First-principles data

1. K3BiSe4 (Cmmm): GAM (remark: doubtful: it relaxed to a cell whose proportions differ from the given one's by over 8%) average volume per atom 34.6 Å3/atom
2. orthorhombic CdHg2SSe2 (Cmc21): GGA-PBEsol average volume per atom 27.4 Å3/atom
3. B19 VPt (Pmma): GGA-PBEsol transverse sound velocity v_t of the polycrystalline aggregate 2.988 km s⁻¹, elastic Debye temperature θ_D 414.2 K
4. trigonal Zr2SnPtS8 (P3m1), lattice fixed to that of Zr2SnPtSe8: r2SCAN+rVV10 theoretical band gap 0.96 eV
5. rhombohedral InB3N3P (R3m): HSE lowest optical phonon frequency at Γ (imaginary shown as negative) 101.6 cm^-1
6. cubic Ti3AlC (Pm-3m): LAK average volume per atom 14.8 Å3/atom
7. monoclinic ZnPdPtSi2 (C2): HSE average volume per atom 16.0 Å3/atom
8. CuAl5 (P2/m): r²SCAN DOS within ~0.2 eV of E_F 0.360 states/eV per atom
9. rhombohedral LiLuS2 (R-3m): mTASK orientationally averaged effective hole mass (harmonic average) 0.897 m_e
10. Mn5Pt (Cmmm): GGA-PBEsol (remark: doubtful) average volume per atom 11.8 Å3/atom
11. TiCuAl6 (P4/mmm): GGA-PBEsol ΔH_f -0.18 eV atom⁻¹
12. SnTiS2Se2 (C2): GGA-PBEsol mass density 3.673 g/cm3, mean nearest-neighbour distance 2.345 Å, cell length a 8.097 Å, b 10.33 Å, lattice parameter c 5.645 Å, β (conventional cell) 131.9 deg
13. monoclinic K4SiCN4 (C2/m): LDA (remark: doubtful: it includes the strain energy of another functional's geometry) ΔH_f -0.48 eV atom⁻¹
14. orthorhombic Y2Ni2Si (Immm): PET-OMat-S (machine-learned potential) lowest optical phonon frequency at Γ (imaginary shown as negative) 126.3 cm^-1
15. Ga2Al3PBi4 (R3m): GGA-PBEsol DOS within ~0.2 eV of E_F 0.071 states/eV per atom
16. Mg4IrCuGe2 (P-6m2): HSE theoretical band gap 0.00 eV
17. cubic HfAg3S4 (P-43m): HSE theoretical band gap 0.00 eV
18. rhombohedral Pb3Sn2Se4Te (R3m): r²SCAN orientationally averaged effective hole mass (harmonic average) 0.121 m_e
19. YScCu (I4mm), on the lattice of YScAg: GGA-PBEsol direction-averaged resistivity scaling figure of merit (ρ_0λ) 14.53 10⁻¹⁶ Ω m²
20. orthorhombic SrNiRuSi2 (F222): r²SCAN cell length a 5.681 Å, b 5.682 Å, lattice parameter c 10.85 Å, mass density 5.757 g/cm3, mean nearest-neighbour distance 2.512 Å, average distance d_avg from Si to the 4 nearest atoms 2.334 Å
21. cubic Cs2NaAlF6 (Fm-3m): PET-OMat-S (machine-learned potential) average volume per atom 16.7 Å3/atom [experiment: Cs2NaAlF6 (R-3m): volume 16.46 Å³/atom (diffraction)]
22. ZrTiZn4 (F-43m), +2.25% biaxial strain in the (001) plane: rVV10 theoretical band gap 0.00 eV
23. tetragonal SrCo2Ga2 (I4/mmm): GGA-PBEsol (remark: without LO-TO splitting) maximum zone-center phonon frequency (no LO-TO splitting) 287 cm^-1
24. orthorhombic Al5P3As2 (Imm2), under an applied pressure of 1 GPa: PBEsol+D3 average volume per atom 20.9 Å3/atom
25. rhombohedral Ba2BiNbO6 (R-3), under biaxial strain of -1% in the (0001) plane: r2SCAN+D3(BJ)-ATM lowest optical phonon frequency at Γ (imaginary shown as negative) -42.76 cm^-1, orientationally averaged electronic relative permittivity ε_r,∞ 5.455, long-wavelength index of refraction (isotropic average) 2.336, signed birefringence (n_ε − n_ω) -0.011
26. tetragonal BaGa6 (P4/mmm): r2SCAN+SOC ΔH_f -0.29 eV atom⁻¹
27. ScV3B8 (P6/mmm): TM DOS within ~0.4 eV of E_F 0.301 states/eV per atom
28. orthorhombic YLuO3 (Pnma), under biaxial strain of +4.5% in the (001) plane: GGA-PBEsol static ε_r 34.7
29. rhombohedral ScIn3O6 (R3), lattice fixed to that of YIn3O6: GGA-PBEsol lowest optical phonon frequency at Γ (imaginary shown as negative) 120.2 cm^-1, orientationally averaged electronic relative permittivity ε_r,∞ 5.100, long-wavelength index of refraction (isotropic average) 2.258, signed birefringence (n_ε − n_ω) -0.074
30. orthorhombic Sc2InN3 (Pmmm): GGA-PBEsol ΔH_f -1.30 eV atom⁻¹
31. Sr2GeO4 (P21/m), at 6 GPa: HSE theoretical band gap 5.76 eV
32. tetragonal Sn2SSe (I41/amd): GGA-PBEsol average volume per atom 25.0 Å3/atom